Simulation summary

PtMn3 (Pm-3m) by DFT (PBE) (remark: not the ground state) => average volume per atom 12.1 Å3/atom; vs measured: volume 14.08 Å³/atom (diffraction)
AgPd6AuSn4 (C2/m), biaxial ε_∥ = -2%, (001) plane by DFT (PBEsol) => maximum first-shell bond length around silver 3.216 Å, strain perpendicular to the (001) plane 3.366 %
CuBr (cuprous bromide), free-standing 2D crystal by HSE06 hybrid DFT => electron affinity χ 3.12 eV
WMoIrAg (Pmm2), -0.8% uniaxial strain along [100] by PET-OMat-S (machine-learned potential) => strain energy per atom 1.019 meV atom⁻¹, axial stress under uniaxial loading (tensile positive) -2.687 GPa
LiAlH4 (LAH) (P-43m), biaxial ε_∥ = +0.75%, (110) plane by DFT (PBE) => average volume per atom 11.3 Å3/atom; vs measured: unstrained LiAlH4 (P21/c): volume 11.47 Å³/atom (diffraction)
InAlO3 (R3) by AM05 (remark: doubtful) => reciprocal of the direction-averaged inverse hole effective mass 2.634 mₑ
β′-NbRu by DFT (PBE) => density of states within about 0.2 eV of the Fermi energy 1.156 states/eV per atom, avg. Fermi velocity v_F 4.733 10⁵ m/s
In3As2Sb (I-4m2) by PET-OMAD-S (machine-learned potential) => ΔH_f -0.14 eV atom⁻¹
CsY2CAs (P4mm), biaxial ε_∥ = +0.5%, (001) plane by HSE06@PBE => computed smallest direct gap 1.366 eV
Ag (elemental silver), at 2.5 gigapascals by MACE-MPA-0 (machine-learned potential) => average volume per atom 17.5 Å3/atom; vs measured: Ag (Fm-3m) at ambient pressure: volume 17.05 Å³/atom (293 K, diffraction)
Rb2PdAgF6 (I4/mmm), ε_[001] = -3%, uniaxial by DFT (PBEsol) => density of states within about 0.2 eV of the Fermi energy 0.372 states/eV per atom, strain energy per atom 3.460 meV atom⁻¹
Cd5Se4Te (I-4m2) by PBE0 => computed electronic band gap 2.01 eV; vs measured: CdSe0.8Te0.2 (alloy, P63mc): band gap 1.56 eV (film, optical absorption)
KCl (potassium chloride) by PET-OMat-S (machine-learned potential) => average volume per atom 32.5 Å3/atom; vs measured: volume 30.94 Å³/atom (diffraction)
Nb2O5 (niobia) (Pmmn), ε_[001] = +2%, uniaxial by r2SCAN+rVV10 => average volume per atom 14.1 Å3/atom; vs measured: unstrained Nb2O5 (C2/c): volume 11.91 Å³/atom (diffraction)
rhombohedral bismuth (R-3m) by PW91 => largest normal-mode wavenumber at the simulation cell's Brillouin-zone center 100.2 1/cm
Lu2InGaO6 (P-3m1), at the lattice parameters of Sc2InGaO6 by DFT (PBEsol) => mean distance to the closest neighbouring atom 2.067 Å, average distance from the Lu site to its 5 nearest neighbors 2.037 Å
Ti3NbSi2Ge2 (Pmmm) by PET-OMAD-S (machine-learned potential) (remark: without LO-TO splitting) => highest Γ-point phonon frequency 372 1/cm
Sr2CP2Cl2 (C2/m), biaxial ε_∥ = -2%, (001) plane by GLLB-SC => reciprocal of the direction-averaged inverse hole effective mass 0.982 mₑ
SnCdSe2 (P-6m2) by rev-vdW-DF2 => ΔH_f -0.25 eV atom⁻¹
cristobalite-type boron phosphate, ε_[110] = -1.5%, uniaxial by HSE06 hybrid DFT => computed electronic band gap 9.26 eV
cubic K3Bi (Fm-3m) by GW (G₀W₀@PBEsol) => computed electronic band gap 0.76 eV
BeZn3S4 (P3m1) by SevenNet-0 (machine-learned potential) => lowest optical phonon frequency at Γ (imaginary shown as negative) 60.21 1/cm
Zn4GeSiO8 (P3m1) by SevenNet-l3i5 (machine-learned potential) => C11 115.8 GPa, C12 121.9 GPa, C13 77.25 GPa, C33 278.5 GPa, C44 36.69 GPa
wurtzite AlN (P63mc) by r2SCAN meta-GGA => average volume per atom 10.5 Å3/atom; vs measured: volume 10.43 Å³/atom (diffraction)
GeSe (germanium monoselenide), free-standing 2D crystal, uniaxial ΔL/L_0 = -2% along the in-plane direction orthogonal to a shortest lattice vector by r2SCAN meta-GGA => electron affinity χ 3.33 eV
In3PSb2 (I4/mmm) by DFT (PBEsol) => density of states within about 0.2 eV of the Fermi energy 0.593 states/eV per atom
Sc2GaAlO6 (R3) by DFT (PBEsol) => average volume per atom 10.3 Å3/atom
SnSi5Ge6 (P3m1) by r2SCAN meta-GGA => lattice constant a 3.972 Å, cell parameter along the c axis 19.76 Å, ρ 4.273 g/cm^3, mean distance to the closest neighbouring atom 2.420 Å, shortest center-to-vertex distance in the Sn coordination polyhedron 2.541 Å, maximum first-shell bond length around tin 2.639 Å
AlAs (aluminum arsenide), biaxially strained by -3% in the (001) plane, cell otherwise fixed by WC => computed electronic band gap 1.31 eV; vs measured: unstrained AlAs (F-43m): band gap 2.16 eV (approximate)
SnSi3O8 (C2/m) by DFT (PBE) => reciprocal of the direction-averaged inverse hole effective mass 1.379 mₑ
TiMn2 (P6_3/mmc), biaxial ε_∥ = +2%, (0001) plane by DFT-LDA => density of states within about 0.4 eV of the Fermi energy 1.310 states/eV per atom, strain energy per atom 11.02 meV atom⁻¹, average in-plane stress (σ_xx + σ_yy)/2 (tensile > 0) 6.972 GPa
Sb2SeTe2, free-standing 2D crystal by HSE06 hybrid DFT => computed electronic band gap 0.94 eV